Calculated properties

LDA predicts that TaVS5 in Pm has a volume of 19.3 Å³/atom. Stillinger-Weber (force field) gives Cd5ZnS6 in P3m1 (+0.5% biaxial strain in the (0001) plane) a volume of 24.1 Å³/atom. r²SCAN+D3(BJ) predicts that VHfZrNbO8 in I-4 (at 1.5 GPa) has a volume of 10.6 Å³/atom. Measurements on unstrained CsO4Cl (F-43m) find a volume of 21.01 Å³/atom (diffraction). SevenNet-l3i5 (machine-learned potential) gives cubic CsO4Cl (+1.2% biaxial strain in the (111) plane) a volume of 22.2 Å³/atom. PBEsol predicts that GaAlAsSb in R3m (+1% biaxial strain in the (10-10) plane) has a volume of 26.1 Å³/atom. PBE+U predicts that Rb2NiSi2O6 in C2221 has a volume of 15.8 Å³/atom. In the lab, unstrained Co (Fm-3m) shows a volume of 11.13 Å³/atom (diffraction). r²SCAN predicts that Co in Fm-3m (+2.4% biaxial strain in the (001) plane) has a volume of 11.0 Å³/atom. PBE predicts that copper(I) fluoride in P63/mmc has a volume of 14.8 Å³/atom. PBEsol gives lanthanum yttrium oxide in C2/m a volume of 14.7 Å³/atom. LDA predicts that ordered Sn0.5Si0.5O2 in Cmmm (+1.6% biaxial strain in the (100) plane) has a volume of 9.9 Å³/atom. rev-vdW-DF2 gives MoTiSe3Te in P21/m (-0.5% uniaxial strain along [100]) a volume of 22.2 Å³/atom. LAK predicts that Pd2TeSeS2 in Pc has a volume of 25.2 Å³/atom. rigid-ion Morse (force field) predicts that ordered Mg0.5Zn0.5O in P-4m2 (+2.4% biaxial strain in the (001) plane) has a volume of 11.9 Å³/atom. MACE-MPA-0 (machine-learned potential) gives Ga2AlSb3 in Imm2 a volume of 29.8 Å³/atom. When Ag (Fm-3m) is measured, the volume is 17.05 Å³/atom (293 K, diffraction). SevenNet-0 (machine-learned potential) gives Ag in Fm-3m a volume of 18.1 Å³/atom. PBEsol predicts that ZrTi2N3 in C2/c has a volume of 10.2 Å³/atom. MACE-MPA-0 (machine-learned potential) gives Au4PbBi in F-43m (+0.8% biaxial strain in the (001) plane) a volume of 22.5 Å³/atom. revPBE gives Na2LiSbO4 in P-6m2 a volume of 14.4 Å³/atom. In experiments on ZnO (P63mc), the volume is 11.90 Å³/atom (293 K, diffraction). PBE gives B1 zinc oxide a volume of 10.1 Å³/atom. PET-OMAD-S (machine-learned potential) gives CuIn2 in Amm2 (at 2 GPa) a volume of 20.7 Å³/atom. rev-vdW-DF2 predicts that PbGeCSi in P3m1 (at 6 GPa) has a volume of 18.7 Å³/atom. PW91 gives ordered Cs0.5Rb0.5 in P4/mmm a volume of 102.3 Å³/atom. r²SCAN gives Ru2PtPd2Ni3 in Pmm2 a volume of 13.0 Å³/atom. LDA predicts that Zr2Ni2Ge3Si in Pm has a volume of 14.9 Å³/atom.